Q: What does r2SCAN give for MnInO3 (P63cm)?
A: The cell volume per atom is 11.5 A^3/atom.

Task: estimate the r2SCAN+rVV10 result for Li5BO4 (Cmcm).
Answer: cell volume per atom 7.9 A^3/atom

Task: estimate the r2SCAN result for AlMg₂LiF₈ (Cmm2).
Answer: cell volume per atom 10.3 A^3/atom

Task: estimate the HSE06 result for Th₂SbON (Cmme).
Answer: cell volume per atom 21.0 A^3/atom

Task: estimate the r2SCAN result for ScIrPt2 (P4/mmm).
Answer: cell volume per atom 15.4 A^3/atom

Task: estimate the r2SCAN result for Al₃FeSc₃Si₂ (P-62m) (no spin).
Answer: cell volume per atom 16.5 A^3/atom

Q: What does r2SCAN+rVV10 give for Rb2Te (P-3m1)?
A: The cell volume per atom is 43.6 A^3/atom.

Q: What does PBE give for Pt5InAs (P4/mmm)?
A: The cell volume per atom is 17.1 A^3/atom.

Q: What does r2SCAN+D4 give for PTeCl (P6₃mc)?
A: The cell volume per atom is 25.0 A^3/atom.

Experiment gives FeRbCl4 (Pnma) a volume of 31.08 Å³/atom (293 K, diffraction).
Task: estimate the r2SCAN+U+rVV10 result for FeRbCl₄ (R3).
Answer: cell volume per atom 25.8 A^3/atom

Task: estimate the r2SCAN result for CaO2 (P21/c).
Answer: cell volume per atom 12.5 A^3/atom

Task: estimate the r2SCAN+rVV10 result for TcTa₃ (Fm-3m).
Answer: cell volume per atom 16.7 A^3/atom